We ran GGA-PBEsol on θ-Al2O3 [C2/m, monoclinic] and found that its calculated band gap E_g is 4.5 eV. In experiments on it, the band gap is 7.4 eV (θ).
When a sheet of monoclinic HfSnS4 [C2/m, monoclinic] (2-layer slab) is calculated with GGA-PBEsol, the calculated band gap E_g is 0.2 eV.
When a (1 0 0)-oriented surface of monoclinic YSc2In3N6 [C2/m, monoclinic] (slab thickness = 20.9 Å) is calculated with GGA-PBE, the calculated band gap E_g is 1.4 eV.
When a (001) film of SrTe (ca. 13 Å thick, outermost strontium exchanged for tin) is calculated with HSE06@PBE, the calculated band gap E_g is 1.1 eV.
When hexagonal CsRbMg2Br3I3 [P-6m2, hexagonal] is calculated with GGA-PBE, the calculated band gap E_g is 3.5 eV.
We ran GGA-PBE on tetragonal GaPSe4 [I-4, tetragonal] and found that its calculated band gap E_g is 1.5 eV.
We ran HSE06 hybrid DFT on a (1 1 0)-oriented surface of rock salt CdS (slab thickness = 17.2 Å) and found that its calculated band gap E_g is 0.8 eV. In the lab, bulk CdS (P63mc) shows a band gap of 2.42 eV.
When a (0 1 0)-oriented surface of monoclinic HfO2 (slab thickness = 10.3 Å) is calculated with RPBE, the calculated band gap E_g is 1.6 eV. In the lab, bulk HfO2 (monoclinic, P21/c) shows a band gap of 5.7 eV.
We ran PBE0@PBE on a (0 1 0)-oriented surface of monoclinic Cd4S3Se [Cm, monoclinic] (slab thickness = 6.4 Å) and found that its calculated band gap E_g is 3.5 eV.
We ran revTPSS on a (11-20)-oriented surface of rhombohedral Sn2SeTe [R-3m, rhombohedral] (slab thickness = 4.3 Å) and found that its calculated band gap E_g is 1.1 eV.
We ran HSE06@PBE on CdAlGaS4 [C2] and found that its calculated band gap E_g is 3.5 eV.
We ran HSEsol on a sheet of Pb3ICl5 and found that its calculated band gap E_g is 3.7 eV.